We ran DFT-PBEsol on wurtzite gallium monophosphide(11-20) (3.8 Å film) and found that its CBM depth below vacuum is 3.89 eV. When GaP (F-43m) is measured, the electron affinity is 4 eV (300 K).
When a neutral missing Ga atom in indium gallium zinc oxide (R3m, No. 160) (28-atom cell) is calculated with DFT-r2SCAN, the total spin magnetic moment of the cell is 3 μB and the highest spin magnetic moment among all atomic sites is 0.369 μB.
When K2TaNbO6 (P4/mmm) is calculated with revPBE, the ΔEf is -2.51 eV per atom.
We ran DFT-HSE06 on theta-aluminum(III) oxide and found that its calculated energy band gap is 6.37 eV. In experiments on it, the band gap is 7.4 eV (θ).
When CsPbBrCl2 (P4/mmm) is calculated with PW91 (remark: doubtful: it includes the strain energy of another functional's geometry), the CsPbCl3–CsPbBr3 mixing energy (Pm-3m endmembers as reference) is 2.379 meV per atom.
We ran DFT-r2SCAN on a neutral In-on-Te antisite defect in indium(II) telluride-II (32-atom cell, In-rich) and found that its energy of formation is -0.06 eV.
We ran r²SCAN+rVV10 on HSnPO3 (Cc, No. 9) and found that its unit-cell edge length a is 7.038 angstrom, its b-axis length is 12.04 angstrom, its c is 4.643 angstrom, its theoretical density is 3.995 g/cm^3, its mean nearest-neighbour distance is 1.588 angstrom and its conventional unit cell angle β is 122.9 degrees. In experiments on it, a = 7.076, b = 12.347, c = 4.682 Å (295 K, X-ray diffraction, on the paper's own axes).
When Li substituting for Cu in CuS (P42/mmc) (1 in 16) is calculated with DFT-PBEsol, the density of states within about 0.4 eV of the Fermi energy is 0.361 states/eV per atom.
We ran DFT-PBE on fcc cobalt metal (remark: doubtful) and found that its density of states within about 0.4 eV of the Fermi energy is 1.146 states/eV per atom.
When PtMn (P4/mmm, No. 123) is calculated with DFT-PBEsol (remark: not the ground state), the net magnetic moment μ is 2.12 Bohr magnetons per atom.
When a (0001) surface slab of CaMg2Sb2 (about 8 Å thick, with Zn for the outermost Mg) is calculated with DFT-PBEsol, the mean nearest-neighbour distance is 2.811 angstrom and the distance from a substituent to the closest unsubstituted atom of the slab is 2.681 angstrom.
We ran DFT-r2SCAN on HfSnO4(1 1 0) (I41md, No. 109) (9.6 Å film) and found that its CBM depth below vacuum is 5.16 eV.
We ran r²SCAN+D3(BJ) on a substitutional Br impurity at the Te site (site 1 of 3) in ordered Sb2Se1.5Te1.5 (Pm, No. 6) (1 in 12) (remark: doubtful: it includes the strain energy of another functional's geometry) and found that its ΔE_sub is -0.47 eV.
We ran rev-vdW-DF2 on TaNbC(11-20) (P3m1, No. 156) (4.7 Å film) (remark: doubtful: it includes the strain energy of another functional's geometry) and found that its surface energy is 3.52 J m⁻².
We ran DFT-PBE on BaSrPt2Sb6 (Amm2, No. 38) and found that its ΔEf is -0.53 eV per atom.
When layered hexagonal aluminium nitride(11-20) (13.2 Å film) is calculated with RPBE (remark: doubtful: it includes the strain energy of another functional's geometry), the surface energy is 1.72 J m⁻².